Compound; Symmetry; Case; Theory; Average volume per atom [Å³ per atom]; expt.
orthorhombic YTlBr₄; Cmmm; -; LDA; 35.2; -
tetragonal WMoO₆; P4mm; -; GGA-PBEsol; 13.9; -
orthorhombic SrHfO₃ (strontium hafnium oxide); Cmcm; uniaxial strain ∥ [100]: +1%; GGA-PBE; 14.0; -
FeCo2Ni4Ag; Pmm2; -; MACE-MPA-0 (machine-learned potential); 12.0; -
tetragonal Cu₂Cr₂PAs; P4mm; -; GGA-PBEsol; 12.8; -
hexagonal W₃MoS₈; P6̄m2; -; rVV10; 18.6; -
wurtzite aluminium nitride; -; -; LDA; 10.2; volume 10.43 Å³/atom (diffraction)
cubic TiV₂; Fd3̄m; -; TPSS; 14.6; -